Calculations on cubic zinc telluride (+2% biaxial strain parallel to (111)) with PBE (remark: without LO-TO splitting) yield a highest-frequency Γ mode without LO–TO splitting of 166 cm⁻¹. Experiment gives unstrained ZnTe (zinc blende, F-43m) a highest zone-centre phonon of 177 cm⁻¹ (single crystal, 300 K, off-resonance Raman).
With AM05, we obtain for rhombohedral Ge5Si9 in R3m a m_h* (harmonic average over directions) of 0.165 m0.
Calculations on tetragonal lead hafnate (PbHfO3) in P4mm with PBEsol yield a calculated energy gap of 2.19 eV. Measurements on PbHfO3 (perovskite, Pbam) find a band gap of 3.4 eV (optical measurement).
Calculations on orthorhombic Mo2WTa2 in Fmmm (+1.5% biaxial strain parallel to (001)) with PBEsol yield a density of states within about 0.2 eV of the Fermi energy of 0.555 states/eV per atom, an E(ε) − E(0) of 8.456 meV atom⁻¹ and an average in-plane normal stress (+ tensile, − compressive) of 5.525 GPa.
Calculations on monoclinic PtZrSe4 in P2/m (at 2 GPa) with rev-vdW-DF2 yield a volume per atom of 21.9 Å^3/atom.
Calculations on Co3NiSi4 in R3 (-0.75% biaxial strain in the (0001) plane) with PBEsol yield a calculated energy gap of 0.00 eV.
With PBE+D3, we obtain for Ag2BiPO6 in R3 (remark: doubtful: the average over energy may be far from the value at the Fermi level itself, and can even change the other way) a density of states within about 0.2 eV of the Fermi energy of 0.158 states/eV per atom.
With PET-MAD-S 1.6 (machine-learned potential), we obtain for rhombohedral Cu5Ge2 in R-3m (-1.2% biaxial strain parallel to (0001)) a volume per atom of 13.2 Å^3/atom.
With PBE, we obtain for beta-PbLi in Pm-3m (ε_[110] = -3.6%, uniaxial) a density of states within about 0.2 eV of the Fermi energy of 0.343 states/eV per atom and a mean carrier speed at the Fermi energy of 13.69 10⁵ m/s.
With PBEsol, we obtain for orthorhombic H2HgSiO4 in Pmc21 a m_h* (harmonic average over directions) of 1.431 m0.
With AM05, we obtain for hexagonal-diamond Ge in P63/mmc a wavenumber of the lowest-lying optical phonon at the Brillouin zone centre (negative if imaginary) of 61.28 cm⁻¹.
With PBEsol, we obtain for cubic FeMn in Pm-3m a density of states within about 0.2 eV of the Fermi energy of 1.137 states/eV per atom, a mean carrier speed at the Fermi energy of 3.124 10⁵ m/s, a near-E_F spin polarization of 50.54 % and a largest local magnetic moment (spin contribution) of 1.622 Bohr magnetons.
With r²SCAN, we obtain for tetragonal FePb2Tl2O6 in I4/mmm a density of states within about 0.4 eV of the Fermi energy of 0.285 states/eV per atom, a near-E_F spin polarization of -0.23 % and a largest local magnetic moment (spin contribution) of 2.981 Bohr magnetons.
Calculations on hexagonal boron phosphide (BP) in P-6m2 with r²SCAN+rVV10 yield a calculated E_g^dir of 0.960 eV. Experiment gives BP (F-43m) a smallest direct gap of 4.25 eV (film, photo- and electroreflectance).
With rVV10, we obtain for monoclinic Mo2W2Se7Te in Cm (-0.75% biaxial strain parallel to (100)) a calculated energy gap of 0.83 eV.
Calculations on trigonal MoNbS2Se2 in P3m1 (+1.6% biaxial strain parallel to (0001)) with PBEsol yield a density of states within about 0.2 eV of the Fermi energy of 0.488 states/eV per atom.